crystal	symmetry	system	theory	result	lab value
TmAuAl2	Cmcm	(131) face	r²SCAN	surface formation energy 1.41 J/m^2	-
Mg4VO5	I4/m	-	r2SCAN+U	Gibbs free energy of OH adsorption -0.84 eV; overpotential for water oxidation to O₂ 1.97 V; ΔG_O* − ΔG_OH* -0.03 eV	-
AuSn3Se2	P-3m1	elements: metals	r2SCAN+rVV10	minimum swap energy ΔE_swap over pairs of unlike atoms 1.01 eV	-
BiSb2Te4	R-3m	-	r2SCAN+rVV10	mean atomic volume 32.8 Å^3/atom	-
Ca2Rh2Sb	C2/c	-	r2SCAN+rVV10	particle elongation (Gibbs–Wulff construction) 1.1; equilibrium crystal shape (ECS) flatness 1.009; fraction of the Wulff shape covered by the predominant {hkl} family 21 %; ⟨γ⟩_Wulff 1.22 J/m^2; 5 nm particle formation energy -0.541 eV per atom; Wulff crystal sphericity 0.95	-
MnV2O5	Cmcm	-	r2SCAN+rVV10	shear modulus 28 GPa; Young's modulus 79 GPa	-
NaSn3P3	Pmc21	-	HSE	computed E_g^dir 1.92 eV	-
Ca2Ga2O2Se3	Pbcn	-	HSE	computed E_g^dir 2.89 eV; computed SOC-corrected band gap 2.84 eV; mass density 3.67 g/cm³; signed distance to the hull of all other phases (positive above) 144 meV per atom	-
Sc4CoZn3	P4/mmm	-	revTPSS	formation energy -0.36 eV per atom	-
ilmenite-type ZnGeO3	R-3	-	r²SCAN	magnetization M 0.00 μ_B/atom	-
ordered Mg0.75Hg0.25Te	P-43m	-	HSE	computed band-gap energy 1.95 eV	-
La3Ni2O7-2222	Cmcm	-	r²SCAN	bulk modulus B 155 GPa	bulk modulus 143.6 GPa (bilayer Ruddlesden-Popper (2222), single crystal, high-pressure single-crystal XRD)